| formula | space group | case | method | remark | maximum spin magnetic moment on a single atom [μ_B] | expt. |
|---|---|---|---|---|---|---|
| Lu5Cr2In2Al2 | Pbam | - | DFT-PBE | - | 2.950 | - |
| Mn3VAs3 | C2/m | - | DFT-PBE | - | 3.100 | - |
| O3-type sodium chromite | - | same cell size and shape as NaMoO2 | DFT (r2SCAN) | doubtful | 2.426 | - |
| AgFeSi2O6 | C2/c | - | PBE+U | - | 4.340 | - |
| copper diselenite (CuSe2O5) | C2/c | under biaxial strain of +1.5% in the (010) plane | LDA+U | not the ground state | 0.000 | CuSe2O5 (C2/c): ordered moment = 0.52 μB (for Cu, at 6 K, by neutron diffraction, on a single crystal) |
| lead nickel tungstate (Pb2NiWO6) | Fm-3m | uniaxially strained by +1% along [001] | hybrid DFT (HSE06) | - | 1.746 | - |
| LiNbO3-type InFeO3 | R3c | - | SCAN | not the ground state | 4.151 | - |
| VFe3P4O16 | Pm | - | DFT (r2SCAN) | - | 4.150 | - |